First-principles data

crystal  symmetry  functional  volume [Å³ per atom]  observed
La4MgZn2Ga  R-3m  r2SCAN  27.8  -
V5Ga4  P63/mcm  r2SCAN  14.3  -
Br6 Cd1 Li2 Pb1  R3  r2SCAN+rVV10  27.2  -
C1 V3  Pnma  r2SCAN  10.9  -
titanium tetrafluoride (TiF₄)  C2/c  r2SCAN+rVV10  12.7  -
SrIr2Si2  Fddd  r2SCAN  19.3  -
Ga1 Ge1 N1 Y4  Cmcm  r2SCAN  23.1  -
Ag1 I8 Mn3  C2/m  r2SCAN+U+rVV10  33.6  -
C15 LaRu₂  -  r2SCAN  18.9  volume 19.10 Å³/atom (diffraction)
Ag2 Br8 Ca1 Ce1  P2/m  r2SCAN+rVV10  30.6  -
Au1 Ca4 Sn3  Pmm2  r2SCAN  29.4  -
Ce1 La1 Mn2 O2 Sb2  P4mm  r2SCAN  21.4  -
Se1 Y2 Zn1  Cmcm  r2SCAN  23.8  -
Au6Bi5  Cmmm  r2SCAN  24.1  -
Au2 Hf1 Ti1  P4mm  r2SCAN  18.1  -
B8 Cu1 Ho2 O16  Pbam  r2SCAN+U  9.7  volume 9.81 Å³/atom (diffraction)